IrSbP [P21/c]
functional: HSE06 hybrid DFT
cell volume per atom: 18 A^3/atom

AlNbO4 [Pnc2], +1.6% uniaxial strain along [100]
functional: DFT-LDA
cell volume per atom: 10 A^3/atom

Ta2O5 [Cmmm]
functional: vdW-DF-cx
cell volume per atom: 14 A^3/atom
measured: Ta2O5 (Pmmm): volume = 12.73 Å³/atom (diffraction)

GaZnSrN [P4/nmm]
functional: PET-MAD-S 1.6 (machine-learned potential)
cell volume per atom: 18 A^3/atom